compound & space group & system & experiment & functional & remark & result \\
\hline
Mn$_5$Ga & Cmmm & - & - & DFT (LDA) & - & net magnetization 0.52 μB per atom \\
HfMo2S8 & P-3m1 & - & - & r2SCAN+D3(BJ) & - & calculated E$_g$ (direct) 0.896 eV \\
TaRu$_5$Al$_4$ & P4/mmm & - & - & DFT (LDA) & - & D(E) averaged from about 0.2 eV below to about 0.2 eV above E$_F$ 0.599 states/eV per atom \\
CuCo$_3$Ni$_2$ & Amm2 & - & - & hybrid DFT (HSE06) & - & D(E) averaged from about 0.2 eV below to about 0.2 eV above E$_F$ 0.288 states/eV per atom; spin polarisation near the Fermi level -26.42 %; highest spin magnetic moment among all atomic sites 2.169 μ_B \\
Ti3SSe3Te2 & P3m1 & on the lattice of Zr3SSe3Te2 & - & r2SCAN+D3(BJ) & - & calculated E$_g$ 0.00 eV \\
Mo$_2$As$_3$ & C2/m & uniaxial [001] strain of -1% & Mo2As3 (C2/m): b = 3.235, c = 9.643 Å (quoted from ICSD 43184, on the paper's own axes) & DFT (r2SCAN) & - & a-axis lattice constant 13.30 Å; b 3.298 Å; unit-cell parameter c 9.567 Å; theoretical density 7.977 g/cm^3; average nearest-neighbor distance 2.506 Å; minimum first-shell coordination distance d$_{min}$ of As 2.471 Å \\
NbSn$_2$S$_5$Se & P3m1 & - & - & r2SCAN+SOC & - & D(E) averaged from about 0.2 eV below to about 0.2 eV above E$_F$ 0.263 states/eV per atom \\
MnAgIn$_2$Te$_4$ & I$\bar{4}$2m & biaxial ε$_∥$ = -1.5%, (001) plane & - & PET-OMat-S (machine-learned potential) & - & volume 34.9 Å³/atom \\
GeSb$_6$S$_{10}$ & R$\bar{3}$m & biaxial ε$_∥$ = -1.5%, (0001) plane & - & hybrid DFT (HSE06) & - & calculated E$_g$ (direct) 0.803 eV \\
TiNi2Si3 & R3m & at 4.5 GPa & - & WC & - & D(E) averaged from about 0.2 eV below to about 0.2 eV above E$_F$ 0.258 states/eV per atom \\
Y$_2$SO$_6$ & I$\bar{4}$2m & - & - & hybrid DFT (HSE06) & doubtful & directionally averaged hole effective mass (harmonic mean) 1.886 m_0 \\
InGa$_4$AlAs$_6$ & Pmm2 & keeping the InGa$_4$AlP$_6$ lattice & - & HSEsol & - & absorption edge at α = 10 μm⁻¹ 2.885 eV; reflectance at 589 nm 30.53 %; real part of the complex refractive index at 589 nm 3.469; extinction coefficient at 589 nm 0.026; real part of the complex refractive index at 193 nm 1.809; extinction coefficient at 193 nm 2.766 \\
BaCaMn$_4$As$_4$ & Pm & - & - & PBEsol+DMFT & not the ground state & calculated E$_g$ 0.00 eV \\
Sb$_2$MoO$_6$ & Aea2 & - & - & PET-OMat-S (machine-learned potential) & - & bulk modulus B 26 GPa \\
KPF$_6$ (potassium hexafluorophosphate) & R$\bar{3}$ & +1.8% shear, axes [0001] and [11$\bar{2}$0] & - & evGW0@r2SCAN & doubtful: the cell may not be fully relaxed & calculated E$_g$ 13.18 eV \\
Mg4Ta2O9 & P3c1 & - & - & DFT (PBEsol) & doubtful & CBM effective mass 3.76 m_0 \\
Hf3Pb & Cmcm & - & - & hybrid DFT (HSE06) & doubtful: it includes the strain energy of another functional's geometry & enthalpy of formation -0.04 eV atom⁻¹ \\
CrCo2Sn & Fm-3m & - & - & optB86b-vdW & doubtful: it includes the strain energy of another functional's geometry & enthalpy of formation 0.04 eV atom⁻¹ \\
NiCo2 & Fd-3m & on the lattice of RhCo2 & - & DFT (PBEsol) & - & average nearest-neighbor distance 2.449 Å; mean bond length between the Ni site and its 16 nearest neighbours 2.746 Å \\
Zr$_8$Cu$_4$Zn$_3$Hg & Immm & - & - & DFT (PBEsol) & - & D(E) averaged from about 0.4 eV below to about 0.4 eV above E$_F$ 0.920 states/eV per atom \\
wolframite-type MnMoO4 & P2/c & -2.25% biaxial strain in the (001) plane & - & hybrid DFT (HSE06) & - & highest spin magnetic moment among all atomic sites 4.471 μ_B \\
Y$_2$O$_2$Te (yttrium oxytelluride) & I4/mmm & - & - & DFT (r2SCAN) & - & CBM effective mass 1.72 m_0 \\
CsH$_3$Zn$_2$S$_2$O$_{10}$ & C2/m & - & - & DFT (PBEsol) & - & calculated E$_g$ (direct) 4.122 eV \\
Sc$_4$FeAl$_3$ & P4/mmm & biaxial ε$_∥$ = +2.4%, (001) plane & - & DFT (r2SCAN) & - & out-of-plane strain normal to (001) -3.223 % \\
PbZn$_5$S$_5$Se & P3m1 & - & - & WC & - & CBM effective mass 0.97 m_0 \\
SiTe (silicon monotelluride) & Cmc2$_1$ & uniaxial [001] strain of +0.75% & - & r2SCAN+rVV10 & doubtful & directionally averaged hole effective mass (harmonic mean) 0.395 m_0 \\
SrCoIn & Pnma & - & - & DFT (PBEsol) & - & lowest q = 0 optical phonon frequency ν$_{opt}$ (minus sign if imaginary) 62.70 cm⁻¹ \\
SnV2S5Te & P3m1 & +1.5% biaxial strain in the (0001) plane & - & vdW-DF2 & - & calculated E$_g$ 0.00 eV \\
Pt$_2$AgSn$_4$ & R$\bar{3}$m & - & - & OFR2 & - & enthalpy of formation -0.37 eV atom⁻¹ \\
C6F4S4 & P21/c & - & - & r2SCAN+D3(BJ) & - & average F-site bond length (first coordination sphere) 1.328 Å \\
UCo$_6$Ge$_6$ & P6/mmm & uniaxial [11$\bar{2}$0] strain of +0.8% & - & MACE-MPA-0 (machine-learned potential) & - & energy relative to the unstrained structure 0.519 meV atom⁻¹; uniaxial stress σ (positive in tension) 1.533 GPa \\
calcite-type InBO3 & R-3c & -1% uniaxial strain along [1-100] & unstrained InBO3 (calcite type, R-3c): band gap = 5.3 eV (powder) & HSE06@PBE & - & calculated E$_g$ 4.62 eV \\